Calculated properties

formula; space group; system; method; remark; net magnetization [Bohr magnetons per atom]; experiment
FeCoPt₂ (1 1 0); Pmmm; 4.3 Å thick; BLYP; -; 1.48; -
FeAl; Pm-3m; (110) surface, 8.2 Å film; r²SCAN; -; 1.10; -
Ti₃Cr₂N₅; C2/m; -; LAK; -; 0.42; -
Mn₃AlC; Pm3̄m; -; LDA; -; 0.93; saturation moment per atom = 0.726 μB (powder, 77 K, Faraday balance)
CsTiI₃; Pm3̄m; -; PBEsol; -; 0.40; -
Mn₂SiGe (0 0 1); P2₁; 13.8 Å thick; PBE; -; 0.74; -
CoAl; -; film with its surfaces parallel to the (110) planes, thickness ~10 Å, Ga replacing the outermost Al atoms; PBE; -; 0.04; -
IrCo; -; (001) film, about 9 Å thick ({311} on the underlying cubic axes), with Al for the outermost Ir; PBEsol; doubtful; 0.28; -
AlVSe₂Te₂; Pm; nanosheet, number of layers: 1; PBE+D3(BJ); -; 0.15; -
BaMnAu2; P4/mmm; (110) surface, 9.7 Å film; rVV10; -; 1.10; -
Ag2Cr3Se4S2Te; P3; -; PBEsol; -; 0.16; -
NaCrSe₂; R3̄m; -; PBEsol; -; 0.75; saturation moment per atom = 0.75 μB (single crystal, in a saturating field, 2 K, SQUID magnetometry)